1. CuCoS2 (#11): r2SCAN meta-GGA mean electron mass 0.56 electron masses
2. double perovskite Ca2MgTeO6: r2SCAN meta-GGA mean electron mass 0.60 electron masses
3. CsNaH2 (#129): r2SCAN meta-GGA mean electron mass 0.51 electron masses
4. NaScNb(PO4)3 (R3c): r2SCAN meta-GGA mean electron mass 8.60 electron masses
5. RbSr2AtO6 (#148): r2SCAN meta-GGA mean electron mass 0.82 electron masses
6. BaAl2S4 (#125): r2SCAN+rVV10 mean electron mass 0.70 electron masses
7. Li2PbNpS4 (#10): r2SCAN meta-GGA mean electron mass 9.40 electron masses
8. Pd(O2)Cl2 (#2): r2SCAN+rVV10 mean electron mass 1.90 electron masses
9. K3Tm3NpS8 (R-3m): r2SCAN+rVV10 mean electron mass 4.30 electron masses
10. BaLaCuTe3 (#63): r2SCAN+rVV10 mean electron mass 0.56 electron masses
11. LaWB4 (#55): r2SCAN meta-GGA mean electron mass 0.53 electron masses
12. CsRb2WCl8 (#2): r2SCAN+U+rVV10 mean electron mass 4.10 electron masses
13. CsSrVBr6 (#149): r2SCAN+U+rVV10 mean electron mass 12.00 electron masses
14. NiNpSn2O8 (#65): r2SCAN+U mean electron mass 3.90 electron masses
15. SrCa2MoO6 (P21/c): r2SCAN meta-GGA mean electron mass 1.40 electron masses
16. C5H6BiCl4N (Cc): r2SCAN+rVV10 mean electron mass 16.00 electron masses
17. Ba3YInS6 (R-3c): r2SCAN+rVV10 mean electron mass 0.72 electron masses
18. BaCu2(AsO4)2 (#14): r2SCAN meta-GGA mean electron mass 11.00 electron masses
19. AgNpSbS4 (#74): r2SCAN+rVV10 mean electron mass 12.00 electron masses
20. Ba2GeSe4 (#11): r2SCAN+rVV10 mean electron mass 0.54 electron masses
21. SrSc2S4 (Pnma): r2SCAN meta-GGA mean electron mass 0.67 electron masses
22. CsTiSnBr6 (#5): r2SCAN+U+rVV10 mean electron mass 11.00 electron masses
23. NaSm3SiS7 (#173): r2SCAN meta-GGA mean electron mass 0.96 electron masses
24. Ca2FeSbO6 (I4/m): r2SCAN+U mean electron mass 1.80 electron masses
25. Li2CdZrSe4 (#10): r2SCAN meta-GGA mean electron mass 0.54 electron masses
26. Rb3La2InS6 (#12): r2SCAN+rVV10 mean electron mass 0.87 electron masses
27. Na3Li3Al2F12 garnet: r2SCAN meta-GGA mean electron mass 0.62 electron masses
28. K8Bi2Te (Immm): r2SCAN+rVV10 mean electron mass 0.17 electron masses
29. MnScInF6 (#149): r2SCAN+U mean electron mass 0.69 electron masses
30. Pb2CoWO6 (#12): r2SCAN+U mean electron mass 1.40 electron masses
31. Rb2BaSnTe4 (#121): r2SCAN+rVV10 mean electron mass 0.42 electron masses
32. InSb-I: r2SCAN+rVV10 mean electron mass 0.01 electron masses [measured: electron mass 0.013 m_e (zinc blende, microwave cyclotron resonance)]